In3BAs4 (Amm2) / MACE-MPA-0 (machine-learned potential) / enthalpy of formation 0.0 eV/atom
In3Ga4P3Sb4 (R3m) / SG4 / calculated band gap 0.0 eV
wurtzite CdO, -2% strain applied along the [11-20] axis / AM05 / average volume per atom 16 A^3/atom [experimental value: unstrained CdO (Fm-3m): volume = 12.95 Å³/atom (diffraction)]
SrPtSbAs (P-1, no. 2) / PBEsol / average volume per atom 24 A^3/atom
WAg (Pm-3m, no. 221), under 12 GPa / MACE-MPA-0 (machine-learned potential) / average volume per atom 16 A^3/atom
Pt6Co5Si (Cmmm) / r2SCAN / net spin moment 1.0 μB per atom
Ta2SnS4Se2 (P3m1, no. 156) / r²SCAN+D3(BJ) / DOS near EF (about ±0.2 eV) 0.642 states/eV per atom
Bi2WO6 (Aea2, no. 41), +2% equibiaxial strain in (100), other strain components zero / HSE06 / conduction-band effective mass 1.03 m_e
MnHg3Se4 (P-43m, no. 215), spin-unpolarized / PBEsol / average volume per atom 27 A^3/atom
UCu2Si2 (I4/mmm, no. 139) / LDA (VWN) / DOS near EF (about ±0.2 eV) 1.468 states/eV per atom / spin polarisation near the Fermi level 70.80 % / maximum site-projected spin moment 1.825 Bohr magnetons [experimental value: ordered moment = 2 μB (for U, neutron powder diffraction)]
Lu4AlSiNO8 (P2_1/c, no. 14) / r²SCANh / calculated direct band gap 5.197 eV
Ru2Co3PtAl6 (P4/mmm) / PBEsol / enthalpy of formation -0.7 eV/atom
Pt3Te2 (Cmcm, no. 63) / rSCAN / DOS near EF (about ±0.2 eV) 0.523 states/eV per atom
Nb2TaIrO8 (Imm2, no. 44) / LAK / DOS near EF (about ±0.4 eV) 0.310 states/eV per atom
Y3PdZn2 (P4/mmm, no. 123) / MS2 / DOS near EF (about ±0.2 eV) 0.679 states/eV per atom
ordered In0.6Ga0.4As0.4Sb0.6 (Cm, no. 8) / PET-OMAD-S (machine-learned potential) / frequency of the lowest Γ-point optical mode (negative values denote imaginary frequencies) 37.86 cm-1
Fe4CoNi3 (P4mm), +2% biaxial strain in the (100) plane / PBEsol / average volume per atom 11 A^3/atom
CdMoF6 (R-3) / PBEsol0 / net spin moment 0.2 μB per atom
WTa2Al8 (C2/m, no. 12), -1% strain applied along the [001] axis / PET-MAD-S 1.6 (machine-learned potential) / strain energy 0.816 meV/atom / σ (uniaxial, tension positive) -1.821 GPa
HfV2N (Cmc2_1, no. 36) / r2SCAN / calculated band gap 0.0 eV
Ni2Co3RuSi4 (C2/m, no. 12) / WC / calculated band gap 0.0 eV
Cs2UO2Cl4 (C2/m, no. 12), biaxially strained by +1.5% in the (001) plane / LDA+U / strain energy 1.018 meV/atom / ⟨σ∥⟩ (tension positive) 0.410 GPa
ordered Sr0.5Ca0.5Ti2O4 (Amm2, no. 38) / MACE-MPA-0 (machine-learned potential) / shear modulus (VRH average) 81.41 GPa / VRH Young's modulus 211.9 GPa / ν_VRH 0.301 / longitudinal wave speed cL in a polycrystal 7.827 km s⁻¹ / transverse wave speed cT in a polycrystalline solid 4.174 km s⁻¹ / θD^el 617.7 K
FeCu2Ga (P4/mmm, no. 123), lattice parameters set to FeNi2Ga values / MS-PBEl / net spin moment 0.4 μB per atom
Sc3IrZn2 (I4/mmm, no. 139), 56% unlike-species pairs, I4/mmm ordering / PBEsol / DOS near EF (about ±0.4 eV) 0.598 states/eV per atom / total energy with respect to the P4/mmm-ordered phase -17.47 meV/atom
B1 TaC / MS-B86bl / calculated band gap 0.0 eV
CrGe2F6 (P-1) / MS1 / net spin moment 0.4 μB per atom
FeF3 (Pm-3m), spins up-up-down-down / LDA / net spin moment 0.0 μB per atom
TaWNiAl (F-43m, no. 216) / PBEsol (remark: without LO-TO splitting) / ω_max(Γ) 290 cm-1
RhPt3 (Pm-3m, no. 221) / r2SCAN / frequency of the lowest Γ-point optical mode (negative values denote imaginary frequencies) 127.8 cm-1
LaFeAl4 (Pmma, no. 51) / rMS-RPBEl (remark: doubtful: it includes the strain energy of another functional's geometry) / enthalpy of formation -0.4 eV/atom
Hf2FeNi9 (P4/mmm, no. 123) / HSE06 / average volume per atom 12 A^3/atom